Calculated properties

When the v<sub>I</sub><sup>0</sup> defect in Ca<sub>2</sub>CdI<sub>6</sub> (P-31m, no. 162) (27 atoms/cell) is calculated with LDA, the calculated width of the largest electronic gap close to E<sub>F</sub> is 1.551 eV and the calculated HOMO-LUMO gap is 0.000 eV.

When the Cl<sub>S</sub> defect (next to 1 Cu, 1 Hf and 2 Sc) in ScCuHfS<sub>4</sub> (Imma, no. 74) (substituted fraction x = 1/16) is calculated with HSE06, the calculated width of the largest electronic gap close to E<sub>F</sub> is 0.953 eV and the calculated HOMO-LUMO gap is 0.000 eV.

When Al substituting for Cd in Cu2CdO4 (I41/a) (1 in 4) is calculated with OFR2, the calculated width of the largest electronic gap close to E<sub>F</sub> is 0.433 eV and the calculated HOMO-LUMO gap is 0.000 eV.

When the v<sub>K</sub><sup>0</sup> defect (site 1 of 2) in K<sub>2</sub>NaInI<sub>4</sub> (P2/m, no. 10) (32 atoms/cell) is calculated with LDA, the calculated width of the largest electronic gap close to E<sub>F</sub> is 2.171 eV and the calculated HOMO-LUMO gap is 0.082 eV.

Measurements on CdSe (F-43m) find a band gap of 1.67 eV (zincblende). We ran ωB97X on cubic cadmium(II) selenide (F-43m, no. 216) and found that its calculated width of the largest electronic gap close to E<sub>F</sub> is 5.432 eV and its calculated HOMO-LUMO gap is 5.432 eV.

In experiments on SnSSe (alloy, P-3m1), the band gap is 1.59 eV (nanostructure, diffuse reflectance). We ran rVV10 on SnSSe (P6<sub>3</sub>mc, no. 186) and found that its calculated width of the largest electronic gap close to E<sub>F</sub> is 0.369 eV and its calculated HOMO-LUMO gap is 0.369 eV.

We ran PBEsol on the Sb<sub>Zn</sub> defect in BaZnSe<sub>2</sub> (P4<sub>2</sub>/m, no. 84) (substituted fraction x = 1/8) (remark: doubtful) and found that its calculated width of the largest electronic gap close to E<sub>F</sub> is 0.804 eV.

We ran r2SCAN on the Fe<sub>V</sub> defect in vanadium(II) selenide (Cmcm, no. 63) (substituted fraction x = 1/16) and found that its calculated width of the largest electronic gap close to E<sub>F</sub> is 0.750 eV and its calculated HOMO-LUMO gap is 0.750 eV.

We ran HSE06 on the Br<sub>Te</sub> defect (next to 2 Sb and 1 Y) in K<sub>2</sub>YSbTe<sub>4</sub> (P2/m, no. 10) (substituted fraction x = 1/16) and found that its calculated width of the largest electronic gap close to E<sub>F</sub> is 1.449 eV and its calculated HOMO-LUMO gap is 0.000 eV.

We ran LDA on the Cl<sub>F</sub> defect (site 1 of 2) in Rb<sub>3</sub>SbF<sub>6</sub> (R3, no. 146) (substituted fraction x = 1/24) and found that its calculated width of the largest electronic gap close to E<sub>F</sub> is 3.988 eV and its calculated HOMO-LUMO gap is 3.988 eV.

We ran r2SCAN on the v<sub>Ga</sub><sup>0</sup> defect (site 1 of 2) in Ga<sub>2</sub>AlBP<sub>4</sub> (P3m1, no. 156) (32 atoms/cell) (remark: doubtful: the moment doesn't fit the electron count, so bands are partly filled on this k-mesh) and found that its calculated width of the largest electronic gap close to E<sub>F</sub> is 0.202 eV and its calculated HOMO-LUMO gap is 0.000 eV.

We ran r2SCAN on the Br<sub>Se</sub> defect in Ag<sub>2</sub>AlBSe<sub>4</sub> (I-4, no. 82) (substituted fraction x = 1/16) and found that its calculated width of the largest electronic gap close to E<sub>F</sub> is 1.009 eV and its calculated HOMO-LUMO gap is 0.203 eV.

We ran DD-r²SCANH on the Au<sub>Mg</sub> defect in Mg<sub>2</sub>AgInSe<sub>4</sub> (I-42m, no. 121) (10% Au doping) and found that its calculated width of the largest electronic gap close to E<sub>F</sub> is 1.252 eV, its calculated HOMO-LUMO gap is 1.017 eV, its M<sub>tot</sub> per cell is 1 Bohr magnetons and its maximum spin magnetic moment on a single atom is 0.254 Bohr magnetons.

We ran HSE06 on the Mg<sub>Sn</sub><sup>0</sup> defect in MgSnSi<sub>2</sub>O<sub>6</sub> (C2/c, no. 15) (60 atoms/cell) and found that its calculated width of the largest electronic gap close to E<sub>F</sub> is 4.373 eV and its calculated HOMO-LUMO gap is 4.373 eV.

We ran HSE06 on the S<sub>i</sub><sup>0</sup> defect in Mg<sub>2</sub>STe (I-42d, no. 122) (32 atoms/cell) and found that its calculated width of the largest electronic gap close to E<sub>F</sub> is 2.833 eV and its calculated HOMO-LUMO gap is 2.833 eV.

When Sr<sub>2</sub>HgP<sub>2</sub> (Cmc2<sub>1</sub>, no. 36) is calculated with OFR2, the calculated width of the largest electronic gap close to E<sub>F</sub> is 0.516 eV and the calculated HOMO-LUMO gap is 0.516 eV.

We ran DD-r²SCANH on the Cu<sub>i</sub><sup>0</sup> defect in K<sub>2</sub>YSbS<sub>4</sub> (P2/m, no. 10) (32 atoms/cell) (remark: doubtful) and found that its calculated width of the largest electronic gap close to E<sub>F</sub> is 1.391 eV.

We ran HSE06 on a neutral H interstitial in GaAlSb2 (C222) (24-atom cell) and found that its calculated width of the largest electronic gap close to E<sub>F</sub> is 0.737 eV and its calculated HOMO-LUMO gap is 0.000 eV.

When Zr<sub>2</sub>Sn<sub>4</sub>S<sub>5</sub>ClSe<sub>6</sub> (Cm, no. 8) (well-separated dopants) is calculated with r²SCAN+D3(BJ), the calculated width of the largest electronic gap close to E<sub>F</sub> is 0.549 eV and the calculated HOMO-LUMO gap is 0.000 eV.

We ran r2SCAN on the Pb<sub>Nb</sub> defect in Ba<sub>2</sub>LaNbO<sub>6</sub> (C2/m, no. 12) (substituted fraction x = 1/4) and found that its calculated width of the largest electronic gap close to E<sub>F</sub> is 3.145 eV and its calculated HOMO-LUMO gap is 0.000 eV.

We ran DD-r²SCANH on Mg<sub>7</sub>ZnO<sub>8</sub> (Pmmm, no. 47) and found that its calculated width of the largest electronic gap close to E<sub>F</sub> is 7.462 eV and its calculated HOMO-LUMO gap is 7.462 eV.

We ran HSE06 on Ga<sub>4</sub>NPAs<sub>2</sub> (I-42m, no. 121) and found that its calculated width of the largest electronic gap close to E<sub>F</sub> is 1.037 eV and its calculated HOMO-LUMO gap is 1.037 eV.

When stannite-type CuZn<sub>2</sub>GaS<sub>4</sub> is calculated with PBEsol, the calculated width of the largest electronic gap close to E<sub>F</sub> is 1.300 eV and the calculated HOMO-LUMO gap is 1.300 eV.

We ran PBEsol on the S<sub>Br</sub> defect in LiBrF<sub>4</sub> (I-4, no. 82) (25% S doping) and found that its calculated width of the largest electronic gap close to E<sub>F</sub> is 1.321 eV and its calculated HOMO-LUMO gap is 1.321 eV.